Benchmark for delafossite AgRhO2

Lattice constant a: calculated: PBE 3.107 Å; PBEsol 3.054 Å | lab: 3.069 Å (powder X-ray diffraction)
Band gap: calculated: WC 0.40 eV; PBEsol 0.41 eV; DD-r2SCANH with spin-orbit coupling 1.73 eV; HSE06 2.11 eV; r2SCAN 0.86 eV; r2SCAN+rVV10 0.85 eV; RPBE 0.50 eV; SCAN 0.95 eV; evGW0 1.28 eV; PBE 0.48 eV; GW (G0W0@r2SCAN) 1.45 eV; PW91 0.50 eV; HSE06@PBE 1.90 eV; an optimally tuned hybrid with spin-orbit coupling 1.60 eV | lab: 1.7 eV (optical gap, the onset of absorption, at an unstated temperature, by diffuse reflectance, on a powder in KBr)
Lattice constant c: calculated: PBEsol 18.56 Å; PBE 18.84 Å | lab: 18.591 Å (powder X-ray diffraction)